Simulation summary

TM gives Sr6As3ICl2 [C2/m] a mean atomic volume of 32.2 Å^3/atom. DFT-LDA predicts that RbMgAgTe2 [I-4m2] (-0.5% [001] uniaxial strain) has a mean atomic volume of 29.1 Å^3/atom. hybrid DFT (HSE06) gives TaMo2Mn [Immm] a mean atomic volume of 14.9 Å^3/atom. HISS predicts that BaAgBi [P63/mmc] has a mean atomic volume of 33.3 Å^3/atom. Experimentally, it has a volume of 32.17 Å³/atom (293 K, diffraction). DFT (r2SCAN) gives foordite (SnNb2O6) (-2.4% [100] uniaxial strain) a mean atomic volume of 12.9 Å^3/atom. Measurements on unstrained SnNb2O6 (C2/c) find a volume of 12.87 Å³/atom (diffraction). r²SCAN+D3(BJ)-ATM predicts that AlB4N5 [I-4m2] has a mean atomic volume of 6.7 Å^3/atom. PET-OMat-S (machine-learned potential) predicts that LuInV2O8 [I-4] has a mean atomic volume of 11.5 Å^3/atom. GFN1-xTB (tight binding) predicts that Ir7Al [Fm-3m] has a mean atomic volume of 14.3 Å^3/atom. PBEsol+D3(BJ) gives SrGaAlSe4 [P4/nbm] a mean atomic volume of 24.7 Å^3/atom. SevenNet-l3i5 (machine-learned potential) gives YNi2In4 [I4/mmm] a mean atomic volume of 20.0 Å^3/atom. PET-OMat-S (machine-learned potential) gives YZrTi2P2 [I4mm] a mean atomic volume of 17.7 Å^3/atom. DFT (PBEsol) predicts that ordered Ga0.2Al0.8As0.8P0.2 [I-4m2] has a mean atomic volume of 22.4 Å^3/atom. MS2 gives ScCo2In [Fm-3m] a mean atomic volume of 14.5 Å^3/atom. PET-OMat-S (machine-learned potential) gives MnPtCu2 [I4/mmm] (+3% [110] uniaxial strain) a mean atomic volume of 13.5 Å^3/atom. DFT (r2SCAN) predicts that Ti2N2Se [P-3m1] has a mean atomic volume of 12.8 Å^3/atom. HISS gives LaAl2Si2 [P-3m1] (under biaxial strain of +1% in the (0001) plane) a mean atomic volume of 21.8 Å^3/atom. PET-MAD-S 1.6 (machine-learned potential) gives Ag4SnSb [P4/mmm] (under biaxial strain of +1.5% in the (110) plane) a mean atomic volume of 20.5 Å^3/atom. DFT (r2SCAN) gives La2Se3 [Pnma] a mean atomic volume of 28.4 Å^3/atom. DFT (PBEsol) gives PbSi5C6 [Pmm2] a mean atomic volume of 11.4 Å^3/atom. WC predicts that CsCl-type BaTe (at p = 6 GPa) has a mean atomic volume of 32.1 Å^3/atom. Experiment gives BaTe (Fm-3m) at ambient pressure a volume of 42.62 Å³/atom (diffraction). MACE-MPA-0 (machine-learned potential) gives InCu [P63/mmc] a mean atomic volume of 19.4 Å^3/atom. HSEsol+SOC predicts that WP2 [Cmc21] (+1% biaxial strain in the (100) plane) has a mean atomic volume of 14.5 Å^3/atom. In experiments on unstrained WP2 (Cmc21), the volume is 14.64 Å³/atom (diffraction). DFT (PBEsol) predicts that W3GeO8 [Immm] has a mean atomic volume of 10.7 Å^3/atom. r²SCAN+rVV10 gives CrHfAs2 [P-3m1] a mean atomic volume of 18.3 Å^3/atom. OFR2 predicts that ordered Mg0.5Hg0.25Zn0.25S [P3m1] (at p = 2 GPa) has a mean atomic volume of 21.6 Å^3/atom. DFT (PBEsol) predicts that TaPt5 [P2/m] has a mean atomic volume of 15.3 Å^3/atom. DFT (r2SCAN) predicts that LiCd2AlSe4 [I-4] (at 4 GPa) has a mean atomic volume of 23.9 Å^3/atom. optB88-vdW predicts that AuSiAs [R3m] (-1.5% [11-20] uniaxial strain) has a mean atomic volume of 23.1 Å^3/atom. BEEF-vdW predicts that ordered Hf0.8Zr0.2 [I4/m] has a mean atomic volume of 22.7 Å^3/atom. rVV10 gives TeAsCl [P63mc] (-1.2% uniaxial strain along [1-100]) a mean atomic volume of 27.5 Å^3/atom. mBEEF gives ZrNbIn [I4mm] a mean atomic volume of 20.5 Å^3/atom. WC gives BaLuO6I [P312] a mean atomic volume of 16.7 Å^3/atom.